First-principles data

Formula; Space group; measured; Functional; Result
Ba1 F4 Pb1; I41/amd, no. 141; -; r²SCAN; volume 19 Å³/atom
Ba1 Ni1 O2; R-3m, no. 166; Ba1 Ni1 O2 (Cmcm): volume 15.66 Å³/atom (diffraction); r2SCAN+U; volume 14 Å³/atom
As5 Li1 O12; Cm, no. 8; -; r2SCANh; E_form -1.3 eV atom⁻¹
Ag1 Au2 I3; Cmc21, no. 36; -; HSE06; calculated E_g 2.5 eV